## CsKMg₂SbAs (No. 44)
HSE06 hybrid DFT results
V/N: 32.7 Å³ per atom

## Hf₄CoMg (No. 123)
optPBE-vdW results
V/N: 20.1 Å³ per atom

## TlMgInCl₆ (No. 149)
PET-OMat-S (machine-learned potential) results
V/N: 30.4 Å³ per atom

## K₂NaIrH₆ (No. 225), +1.6% biaxial strain in the (110) plane
GGA-PBEsol results
V/N: 13.1 Å³ per atom

## BaSrIrGa (R3m)
DFT-LDA results
V/N: 32.3 Å³ per atom

## CaBi₂ZrO₆ (No. 146), at 4.5 GPa
DFT-LDA results
V/N: 13.9 Å³ per atom

## Sc₂ZrTiCu₈ (No. 139)
r2SCAN meta-GGA results
V/N: 14.5 Å³ per atom

## rock-salt MgSe (Fm-3m), -4.5% uniaxial strain along [111]
r2SCAN meta-GGA results
V/N: 20.0 Å³ per atom

## beta-cristobalite silica (No. 122), +3% biaxial strain in the (100) plane
GGA-PBEsol results
V/N: 16.3 Å³ per atom
experimental value: unstrained SiO2 (P3221): volume = 12.58 Å³/atom (298 K, diffraction)

## Si₇C (No. 6)
HSE12s results
V/N: 17.2 Å³ per atom

## MgCdZn₃O₅ (No. 160)
r2SCAN+D3(BJ) results
V/N: 12.5 Å³ per atom

## CsTlAg₂Br₃Cl (No. 1)
PET-MAD-S 1.6 (machine-learned potential) results
V/N: 34.8 Å³ per atom

## Hf₂As₃S (No. 99)
GGA-PBEsol results
V/N: 18.0 Å³ per atom

## ScInAlN₃ (No. 156), +2% biaxial strain in the (0001) plane
PET-OMat-S (machine-learned potential) results
V/N: 11.3 Å³ per atom

## In₃GaAlSb₅ (No. 160)
HSE06 hybrid DFT results
V/N: 32.6 Å³ per atom

## KHgF (No. 129)
HSE06 hybrid DFT results
remark: doubtful: it relaxed to a cell whose proportions differ from the given one's by over 8%
V/N: 27.2 Å³ per atom

## Sn₃Si₇ (No. 119), -3% uniaxial strain along [110]
SevenNet-l3i5 (machine-learned potential) results
V/N: 24.3 Å³ per atom

## Cs₃KCu₃Ag (No. 25)
GGA-PBEsol results
V/N: 35.8 Å³ per atom

## GaAl₂P₂Sb (No. 119), -3.6% uniaxial strain along [001]
PET-MAD-S 1.6+D3(BJ) (machine-learned potential) results
V/N: 22.5 Å³ per atom

## Ge₅SSe₂Te₂ (No. 160), +2% biaxial strain in the (0001) plane
r2SCAN meta-GGA results
V/N: 25.1 Å³ per atom

## TaV₂Mo₅ (No. 139)
rMS-RPBEl results
V/N: 15.2 Å³ per atom

## 3R-molybdenum disulfide
rVV10 results
V/N: 18.4 Å³ per atom
experimental value: volume = 17.73 Å³/atom (diffraction)

## LaFe₂Si (No. 166)
GGA-PBEsol results
V/N: 17.8 Å³ per atom

## TaVCSe₂ (No. 156)
r2SCAN+rVV10 results
V/N: 16.2 Å³ per atom

## rock-salt TiC (Fm-3m), +1% uniaxial strain along [111]
TM results
V/N: 10.2 Å³ per atom
experimental value: unstrained TiC (Fm-3m): volume = 10.13 Å³/atom (diffraction)

## Nb6WAl (Cmmm)
GGA-PBEsol results
V/N: 17.0 Å³ per atom

## Sc₄InGeC₂ (No. 187)
r2SCAN+SOC results
V/N: 17.6 Å³ per atom

## Ta₅Pt₃ (No. 65)
PET-MAD-S 1.6 (machine-learned potential) results
V/N: 16.7 Å³ per atom

## MoP (P-6m2)
OFR2 results
V/N: 14.3 Å³ per atom
experimental value: volume = 14.35 Å³/atom (diffraction)

## AuNi₂Zn (No. 119)
r2SCAN+rVV10 results
V/N: 12.6 Å³ per atom

## TiSn₃SSe₇ (No. 156)
r2SCAN+D3(BJ) results
V/N: 24.8 Å³ per atom

## Ba₂CuAuO₄ (No. 123)
HSE06 hybrid DFT results
V/N: 17.1 Å³ per atom